Computed values

Calculations on the platinum silicide Pt$_{2}$Si (space group Fm$\bar{3}$m) with TM yield a formation energy per atom of -0.69 eV per atom. Experimentally, Pt2Si (I4/mmm) has a formation enthalpy of -190 kJ/mol (298.15 K, calorimetry).

With PBEsol, we obtain for Ca4Cu4Sb3As (space group I4mm) a formation energy per atom of -0.68 eV per atom.

Calculations on Ru3Al2Si (space group P4/mmm) with PBEsol yield an incompressibility of 238 GPa.

Calculations on Hg$_{4}$S$_{3}$Se (space group Pmn2$_{1}$) with Stillinger-Weber (force field) yield an atomic volume of 25.8 Å^3/atom.

With RS-DDH, we obtain for the potassium lanthanum tin oxide KLaSn$_{2}$O$_{6}$ (space group Imm2) (using the KLaTi$_{2}$O$_{6}$ cell parameters) a calculated E$_{g}$ of 5.45 eV.

With MS-B86bl, we obtain for the zirconium vanadium carbide Zr$_{2}$VC$_{3}$ (space group Immm) (using the Zr$_{2}$TiC$_{3}$ cell parameters) an electronic DOS in a window of about ±0.2 eV centered on the Fermi energy of 0.369 states/eV per atom.

Calculations on RbNaTeCl$_{6}$ (space group P312) (uniaxial [1$\bar{1}$00] strain of -3.6%) with r²SCAN+D3(BJ) yield an atomic volume of 32.1 Å^3/atom.

With r2SCAN, we obtain for Ti$_{2}$W$_{4}$CN$_{5}$ (space group P3m1) a lattice parameter a of 2.878 angstrom, a length of lattice vector c of 16.88 angstrom, a theoretical density of 12.52 g cm⁻³ and an average nearest-neighbor distance ⟨d$_{NN}$⟩ of 2.157 angstrom.

Calculations on CuAl (space group Cmme) with WC (remark: doubtful) yield an electronic DOS in a window of about ±0.2 eV centered on the Fermi energy of 0.260 states/eV per atom.

With r²SCAN+rVV10, we obtain for ZrW$_{2}$S$_{5}$Se (space group Cm) (pressure: 1.5 GPa) a first-shell Zr bond distance (max.) of 2.657 angstrom and a relative change in volume ΔV/V$_{0}$ of -3.553 %.

Calculations on intermetallic TiMo$_{2}$Ga$_{9}$ (space group Fmmm) (using the TiMo$_{2}$Al$_{9}$ cell parameters) with PBEsol (remark: without LO-TO splitting) yield a highest-frequency Γ mode without LO–TO splitting of 268 cm^-1.

Calculations on Ga2AlP2As (space group I-4m2) (at 1 GPa) with PBEsol (remark: without LO-TO splitting) yield a highest-frequency Γ mode without LO–TO splitting of 435 cm^-1.

With r2SCAN, we obtain for wurtzite BeTe a min. optical phonon freq. at Γ (imag. as negative) of 69.94 cm^-1, a direction-averaged lattice contribution to the thermal conductivity at 300 K of 61.87 W/m-K, an in-plane (⊥ c) lattice thermal conductivity at 300 K of 62.38 W/m-K, a c-axis phonon thermal conductivity κ$_{ph}$ at T = 300 K of 60.84 W/m-K and an orientation-averaged phonon thermal conductivity at 300 K for isotopically pure material of 122.6 W/m-K.

With PBEsol, we obtain for Heusler MnFe$_{2}$Si (biaxially strained by -0.8% in the (110) plane) a net magnetic moment μ of 0.75 Bohr magnetons per atom. Experimentally, unstrained MnFe2Si (Fm-3m) has a saturation moment per atom of 0.4625 μB (2 K, spontaneous magnetization).

Calculations on monoclinic Al₂GaInP₂Sb₂ (space group P2) ((001)-plane biaxial strain: +1.2%) with r2SCAN yield a ΔE vs. the undeformed cell of 2.290 meV atom⁻¹ and an average in-plane stress (tensile positive) of 1.163 GPa.

With r2SCAN, we obtain for the gold silicide Au$_{3}$Si (space group I4/mcm) an electronic DOS in a window of about ±0.2 eV centered on the Fermi energy of 0.405 states/eV per atom.

With r2SCAN, we obtain for HgGeCl$_{6}$ (space group R$\bar{3}$) a CBM effective mass of 0.43 m_0.

Calculations on intermetallic Ir$_{3}$PtSn$_{8}$ (space group Pm$\bar{3}$m) with PBEsol (remark: doubtful) yield an electronic DOS in a window of about ±0.4 eV centered on the Fermi energy of 0.351 states/eV per atom.

With PBEsol, we obtain for intermetallic Ag$_{7}$Sn (space group Fm$\bar{3}$m) (+1.5% biaxial strain parallel to (111), zero out-of-plane strain) (remark: without LO-TO splitting) a highest-frequency Γ mode without LO–TO splitting of 163 cm^-1.

Calculations on intermetallic Ti$_{3}$Mo$_{5}$ (space group C2) with r²SCAN+SOC yield an atomic volume of 15.7 Å^3/atom.

Calculations on intermetallic MgLa$_{2}$ (space group P4/mmm) with optB86b-vdW yield an electronic DOS in a window of about ±0.4 eV centered on the Fermi energy of 1.298 states/eV per atom.

With LDA, we obtain for Ge$_{3}$Te$_{4}$ (space group R$\bar{3}$m) (remark: doubtful) an electronic DOS in a window of about ±0.2 eV centered on the Fermi energy of 0.541 states/eV per atom.

Calculations on intermetallic Ti$_{2}$PtAu (space group Cmmm) with OFR2 yield an atomic volume of 15.6 Å^3/atom.

With PET-OMat-S (machine-learned potential), we obtain for Y2CoNiIn4 (space group Amm2) an atomic volume of 21.0 Å^3/atom.